First-principles data

* Ba in Im-3m: PET-OMAD-S (machine-learned potential) longitudinal sound velocity v_l (polycrystalline) 1.867 km s⁻¹, transverse acoustic velocity v_T in polycrystalline form 1.151 km s⁻¹, Debye temperature from elastic constants 97.65 K; vs measured: longitudinal speed of sound 2080 m/s (bcc, 293 K), transverse speed of sound 1160 m/s (W type (bcc)), Debye temperature 110 K (bcc)
* cubic Y₄Pd₃PtBi₄ in P4̄3m, No. 215: PET-OMat-S (machine-learned potential) longitudinal sound velocity v_l (polycrystalline) 3.735 km s⁻¹, transverse acoustic velocity v_T in polycrystalline form 2.070 km s⁻¹, Debye temperature from elastic constants 233.2 K
* orthorhombic Ta₂TiN₃ in Amm2, No. 38: PBEsol longitudinal sound velocity v_l (polycrystalline) 7.122 km s⁻¹, transverse acoustic velocity v_T in polycrystalline form 4.251 km s⁻¹, Debye temperature from elastic constants 644.1 K
* LiYRhBi in F-43m: PBEsol longitudinal sound velocity v_l (polycrystalline) 4.142 km s⁻¹, transverse acoustic velocity v_T in polycrystalline form 2.243 km s⁻¹, Debye temperature from elastic constants 280.7 K
* Na3YO3 in Pm-3m: PET-OMAD-S (machine-learned potential) longitudinal sound velocity v_l (polycrystalline) 6.913 km s⁻¹, transverse acoustic velocity v_T in polycrystalline form 4.075 km s⁻¹, Debye temperature from elastic constants 554.6 K
* TiRu2Si in Fm-3m: r2SCAN longitudinal sound velocity v_l (polycrystalline) 7.307 km s⁻¹, transverse acoustic velocity v_T in polycrystalline form 4.127 km s⁻¹, Debye temperature from elastic constants 577.1 K
* Fe5Ir in C2/m: PBEsol longitudinal sound velocity v_l (polycrystalline) 5.569 km s⁻¹, transverse acoustic velocity v_T in polycrystalline form 3.019 km s⁻¹, Debye temperature from elastic constants 441.6 K
* Cr3Si-type Nb₃Sb, pressurized to 8 GPa: r2SCAN longitudinal sound velocity v_l (polycrystalline) 6.093 km s⁻¹, transverse acoustic velocity v_T in polycrystalline form 3.274 km s⁻¹, Debye temperature from elastic constants 418.0 K; vs measured: Nb3Sb (Pm-3n) at ambient pressure: Debye temperature 345 K (by calorimetry)
* rhombohedral Mg₂TiGeO₆ in R3, No. 146: r2SCAN longitudinal sound velocity v_l (polycrystalline) 8.469 km s⁻¹, transverse acoustic velocity v_T in polycrystalline form 4.726 km s⁻¹, Debye temperature from elastic constants 728.0 K
* cubic KSrHgSb in F4̄3m, No. 216: PET-MAD-S 1.6 (machine-learned potential) longitudinal sound velocity v_l (polycrystalline) 2.848 km s⁻¹, transverse acoustic velocity v_T in polycrystalline form 1.621 km s⁻¹, Debye temperature from elastic constants 166.6 K
* tetragonal Al₂SSe₂ in I4₁md, No. 109: rev-vdW-DF2 (remark: doubtful: two programs disagree under rev-vdW-DF2) longitudinal sound velocity v_l (polycrystalline) 3.793 km s⁻¹, transverse acoustic velocity v_T in polycrystalline form 1.924 km s⁻¹, Debye temperature from elastic constants 214.0 K
* Al3BSbAs3 in Amm2: SevenNet-0 (machine-learned potential) longitudinal sound velocity v_l (polycrystalline) 5.160 km s⁻¹, transverse acoustic velocity v_T in polycrystalline form 2.711 km s⁻¹, Debye temperature from elastic constants 321.6 K
* CsCl-type LuHg in Pm-3m: PET-OMAD-S (machine-learned potential) longitudinal sound velocity v_l (polycrystalline) 2.901 km s⁻¹, transverse acoustic velocity v_T in polycrystalline form 1.454 km s⁻¹, Debye temperature from elastic constants 170.4 K
* Ti6CuPd in Pm-3: EAM (force field) longitudinal sound velocity v_l (polycrystalline) 4.937 km s⁻¹, transverse acoustic velocity v_T in polycrystalline form 1.993 km s⁻¹, Debye temperature from elastic constants 260.9 K
* La2AgZn3 in Cm: PBEsol longitudinal sound velocity v_l (polycrystalline) 3.445 km s⁻¹, transverse acoustic velocity v_T in polycrystalline form 1.565 km s⁻¹, Debye temperature from elastic constants 187.9 K
* cubic LaNiBi in F4̄3m, No. 216: PET-OMat-S (machine-learned potential) longitudinal sound velocity v_l (polycrystalline) 3.625 km s⁻¹, transverse acoustic velocity v_T in polycrystalline form 2.049 km s⁻¹, Debye temperature from elastic constants 230.6 K
* trigonal SiC₃ in P31m, No. 157: r2SCAN longitudinal sound velocity v_l (polycrystalline) 14.18 km s⁻¹, transverse acoustic velocity v_T in polycrystalline form 9.172 km s⁻¹, Debye temperature from elastic constants 1497 K
* LiMgHgBi in F-43m: PBEsol longitudinal sound velocity v_l (polycrystalline) 2.994 km s⁻¹, transverse acoustic velocity v_T in polycrystalline form 1.675 km s⁻¹, Debye temperature from elastic constants 197.7 K
* rhombohedral Cu₄Ni₂Sn₃Sb₃ in R32, No. 155: PBEsol longitudinal sound velocity v_l (polycrystalline) 4.335 km s⁻¹, transverse acoustic velocity v_T in polycrystalline form 2.194 km s⁻¹, Debye temperature from elastic constants 280.1 K
* orthorhombic TiTaPtAl₃ in Amm2, No. 38: PBEsol longitudinal sound velocity v_l (polycrystalline) 5.353 km s⁻¹, transverse acoustic velocity v_T in polycrystalline form 2.862 km s⁻¹, Debye temperature from elastic constants 382.5 K
* antiperovskite La₃InO in Pm3̄m, No. 221: PET-OMAD-S (machine-learned potential) longitudinal sound velocity v_l (polycrystalline) 3.685 km s⁻¹, transverse acoustic velocity v_T in polycrystalline form 1.839 km s⁻¹, Debye temperature from elastic constants 208.2 K
* MgCuSn in F-43m: PET-OMAD-S (machine-learned potential) longitudinal sound velocity v_l (polycrystalline) 4.438 km s⁻¹, transverse acoustic velocity v_T in polycrystalline form 2.489 km s⁻¹, Debye temperature from elastic constants 307.0 K
* monoclinic BaZnCd in C2/m, No. 12: PBEsol longitudinal sound velocity v_l (polycrystalline) 2.747 km s⁻¹, transverse acoustic velocity v_T in polycrystalline form 1.352 km s⁻¹, Debye temperature from elastic constants 150.2 K
* Al2B4As3P3 in Cm: PET-OMat-S (machine-learned potential) longitudinal sound velocity v_l (polycrystalline) 7.294 km s⁻¹, transverse acoustic velocity v_T in polycrystalline form 4.316 km s⁻¹, Debye temperature from elastic constants 569.1 K